Calculated properties

When Ag in Fm-3m is calculated with PBEsol (remark: doubtful), the near-Fermi-level density of states (DOS, window half-width ≈ 0.4 eV) is 0.261 states/eV per atom.
When Ti₂C (dititanium carbide) in Fd-3m, No. 227 is calculated with PBE, the near-Fermi-level density of states (DOS, window half-width ≈ 0.4 eV) is 0.529 states/eV per atom.
When a (010) slab of ordered In₀.₈Ga₀.₂As₀.₄Sb₀.₆ in Cm, No. 8 (8.9 Å thick layer) is calculated with PBEsol+D3, the electron affinity χ is 3.7 eV.
We ran HSE06 on a neutral Pb vacancy (next to 5 S and 1 Se) in Pb5S4Se in C2/m (30-atom cell) and found that its calculated maximum gap around the Fermi energy is 1.194 eV and its calculated HOMO-LUMO gap is 0.000 eV.
We ran HSE06@PBE on a substitutional Ag impurity at the Mg site (Ag_Mg) (site 1 of 2) in ordered Mg₀.₈Zn₀.₂O in C2/m, No. 12 (1 out of 12) and found that its calculated maximum gap around the Fermi energy is 2.181 eV, its calculated HOMO-LUMO gap is 1.547 eV, its M_tot per cell is 1 μ_B and its highest spin magnetic moment among all atomic sites is 0.403 μ_B.
We ran PBE on GaAlO₃ in P-1, No. 2 and found that its calculated maximum gap around the Fermi energy is 3.176 eV and its calculated HOMO-LUMO gap is 3.176 eV. Experiment gives GaAlO3 (alloy, R-3c) a band gap of 6.45 eV (film, XPS energy-loss onset).
We ran LDA on Ga substituting for In in LiInOTe in Pmm2 (1 in 8) and found that its energy of substitution is -0.5 eV.
We ran HSE06 on the (110) surface of zircon-type LuVO4 in I41/amd (5.0 Å film) and found that its calculated smallest direct gap is 4.655 eV. In the lab, bulk LuVO4 (I41/amd) shows a band gap of 3.76 eV (optical absorption).
We ran PBE+D4 on a (10-10) slab of wurtzite aluminum nitride in P6₃mc, No. 186 (5.4 Å thick layer) and found that its electron affinity χ is 3.0 eV. When AlN (wurtzite, P63mc) is measured, the electron affinity is 1.9 eV (298 K).
We ran LDA on a substitutional In impurity at the Sn site (In_Sn) in SnSi₂Ge₃ in I-4m2, No. 119 (1 out of 5) and found that its calculated HOMO-LUMO gap is 0.000 eV.
We ran PBEsol on HfZr₂CN₂ in P3m1, No. 156 and found that its near-Fermi-level density of states (DOS, window half-width ≈ 0.4 eV) is 0.290 states/eV per atom.
When neutral H in an interstitial position (Hᵢ) in GeC (germanium carbide) in Imm2, No. 44 (supercell of 30 atoms) is calculated with GFN1-xTB (tight binding), the near-Fermi-level density of states (DOS, window half-width ≈ 0.4 eV) is 0.225 states/eV per atom.
We ran AM05 on Cd4HgZnSe3Te3 in Cm (remark: doubtful: it includes the strain energy of another functional's geometry) and found that its heat of formation is -0.4 eV per atom.
We ran PBEsol on a substitutional Sb impurity at the Si site (Sb_Si) in CrB-type calcium monosilicide (1 out of 16) and found that its near-Fermi-level density of states (DOS, window half-width ≈ 0.4 eV) is 0.449 states/eV per atom.
We ran MACE-MPA-0+D3(BJ) (machine-learned potential) on ordered Al₀.₂₅In₁.₇₅O₃ in P1, No. 1 and found that its polycrystalline shear wave velocity is 3.184 km s⁻¹ and its Debye characteristic temperature from elastic data is 463.7 K.
When the (001) surface of FeB-type MnB in Pnma (6.1 Å film) is calculated with MACE-MPA-0 (machine-learned potential), the surface energy per unit area is 3.0 J/m2.